Computed values

We ran DFT-r2SCAN on Li3Mn4CuP4 in Pccm and found that its bulk modulus is 63 GPa. When VO2 in Pbca is calculated with r²SCAN+U, the bulk modulus is 215 GPa. As measured, VO2 (monoclinic M1, P21/c) has a bulk modulus of 213 GPa (300 K, high-pressure powder XRD). We ran DFT-PBEsol on FeNi2Ge3 in Pnma and found that its bulk modulus is 158 GPa. We ran DFT-PBEsol on ScFe2Ge in P6_3/mmc and found that its bulk modulus is 100 GPa. When Mg2OF2 in R-3m is calculated with r²SCAN+rVV10, the bulk modulus is 59 GPa. We ran DFT-r2SCAN on Mg2SiO4 in P-3m1 and found that its bulk modulus is 125 GPa. Experimentally, Mg2SiO4 (olivine, Pnma) has a bulk modulus of 129 GPa (298 K). We ran r²SCAN+rVV10 on β-B2O3 in Cmc2_1 and found that its bulk modulus is 173 GPa. As measured, it has a bulk modulus of 169.9 GPa (XRD equation of state). We ran DFT-r2SCAN on Ti4Mn5NiSi2 in Amm2 and found that its bulk modulus is 115 GPa. We ran DFT-r2SCAN on BiGaO3 in C2/c and found that its bulk modulus is 123 GPa. We ran DFT-r2SCAN on CsLiF2 in I4/mcm and found that its bulk modulus is 19 GPa. We ran DFT-r2SCAN on Co2NiPt in Cmcm and found that its bulk modulus is 228 GPa. When LiSrP in P6_3/mmc is calculated with DFT-r2SCAN, the bulk modulus is 48 GPa. We ran r²SCAN+U on Fe2In3VO9 in P6_3mc and found that its bulk modulus is 186 GPa. When Gd3In5O12 in P-3m1 is calculated with DFT-r2SCAN, the bulk modulus is 157 GPa. When LaMn6Te8 in Fm-3m is calculated with DFT-r2SCAN, the bulk modulus is 48 GPa. When Cs4Cu3AuTe14Se2 in P1 is calculated with r²SCAN+rVV10, the bulk modulus is 18 GPa.